Computed values

Q: What does rVV10 give for HfTiSe2Te2 [P-3m1, trigonal] (+1.5% [11-20] uniaxial strain)?
A: The computed Eg is 0.00 eV.

Task: estimate the BEEF-vdW result for Zr2Si3C5 [I-4m2, tetragonal].
Answer: DOS within ~0.2 eV of EF 0.099 states/eV per atom

Q: What does vdW-DF-cx give for NbPt2Ni [C2/m, monoclinic]?
A: The total magnetic moment per atom is 0.00 μB/atom.

Q: What does HSE06 give for VSi2 [Fddd] (-1.5% biaxial strain in the (100) plane)?
A: The mean atomic volume is 12.1 A^3/atom.
Experiment gives unstrained VSi2 (P6422) a volume of 12.82 Å³/atom (diffraction).

Q: What does HSE06 give for LaAuAl [Imm2, orthorhombic] (remark: doubtful: it includes the strain energy of another functional's geometry)?
A: The heat of formation is -0.82 eV/atom.

Q: What does HSE06 give for VNbMo6 [Amm2] (remark: doubtful: it includes the strain energy of another functional's geometry)?
A: The heat of formation is -0.09 eV/atom.

Task: estimate the r2SCAN result for Rb3Ag3Sb2 [R-3m, rhombohedral].
Answer: hole effective mass (harmonic mean over directions) 0.697 m_e

Q: What does PET-OMat-S (machine-learned potential) give for Cs2RhClBr5 [I4mm, tetragonal]?
A: The Voigt–Reuss–Hill shear modulus is 4.69 GPa, the Hill Young's modulus EH is 11.99 GPa, the elastic modulus C11 is 15.33 GPa, the elastic modulus C12 is 3.56 GPa, the elastic modulus C13 is 7.23 GPa and the elastic modulus C33 is 14.90 GPa.

Q: What does optB88-vdW give for D022 HfAl3 [I4/mmm]?
A: The mean atomic volume is 17.4 A^3/atom.

Q: What does B1WC give for thortveitite (scandium disilicate) (+0.5% [001] uniaxial strain)?
A: The computed Eg is 6.11 eV.

Task: estimate the r2SCAN result for Au6LiAg [Cmmm].
Answer: mean atomic volume 17.0 A^3/atom

Q: What does r2SCAN give for LiCdSb [F-43m, cubic]?
A: The computed minimum direct band gap is 0.775 eV.